Calculated properties

orthorhombic CuZnAlAs2 (copper zinc aluminum arsenide) (#47) | SevenNet-l3i5 (machine-learned potential) | cell volume per atom 20.5 Å3/atom
orthorhombic Sn2NF (#31), ε_[100] = -2%, uniaxial | LDA | cell volume per atom 17.3 Å3/atom
trigonal GeSn2 (#164), under 4.5 GPa | GGA-PBE | cell volume per atom 29.5 Å3/atom
Cs2LaYZn2Te6 (C2/m) | GGA-PBE | cell volume per atom 39.0 Å3/atom
tetragonal ordered AlP0.6As0.4 (#119) | PET-MAD-S 1.6 (machine-learned potential) | cell volume per atom 21.5 Å3/atom
2H-Si0.5Ge0.5, -1.2% equibiaxial strain in (11-20) | GFN1-xTB (tight binding) | cell volume per atom 22.8 Å3/atom
2H-ScCuO2 (#194), under 3 GPa | SevenNet-l3i5 (machine-learned potential) | cell volume per atom 12.7 Å3/atom [experiment: ScCuO2 (P63/mmc) at ambient pressure: volume 12.79 Å³/atom (300 K, diffraction)]
orthorhombic WTiSi2 (tungsten titanium silicide) (#44) | GGA-PBEsol | cell volume per atom 14.4 Å3/atom